Formula & Symmetry & System & experiment & Method & Result \\
\hline
stannite Ag₂CdGeSe₄(100) slab & - & 14.7 Å thin film & - & HISS+SOC & theoretical lowest direct bandgap 1.627 eV \\
BaHAt(100) slab & P4/nmm, tetragonal & 11.8 Å thin film & - & HSEsol & theoretical lowest direct bandgap 3.598 eV \\
Ba₂ThS₆(100) slab & P4₂/nmc, tetragonal & 10.9 Å thin film & bulk Ba2ThS6 (P42/nmc): band gap = 2.46 eV (optical measurement) & HSE06 & theoretical lowest direct bandgap 2.425 eV \\
BiSO & I4/mmm, tetragonal & - & - & HSEsol+SOC & theoretical lowest direct bandgap 1.389 eV; harmonic mean of the directional hole effective masses 0.291 mₑ \\